Simulation summary

1. InPaO3 [Pm-3m], (100) surface: r²SCAN E_vac − E_VBM 5.17 eV
2. α-PbO2-type SnO2 [Pbcn], (110) surface: r²SCAN E_vac − E_VBM 7.47 eV; vs measured: SnO2 (rutile, P42/mnm): ionisation energy 8.5 eV
3. pseudobrookite-type Sc₂TiO₅(1 1 0): r²SCAN E_vac − E_VBM 6.44 eV
4. CaBi₂Te₄(0001) [#166]: r2SCAN+rVV10 E_vac − E_VBM 5.76 eV